Calculated properties

| formula | symmetry | functional | theoretical bandgap energy [eV] | expt. |
|---|---|---|---|---|
| monoclinic HfNbO3N | P2_1, No. 4 | DFT-HSE06 | 3.80 | - |
| BaHfN2 | P4/nmm | DD-RSH-CAM with spin-orbit coupling | 2.55 | band gap 2.17 eV (polycrystal, optical absorption edge) |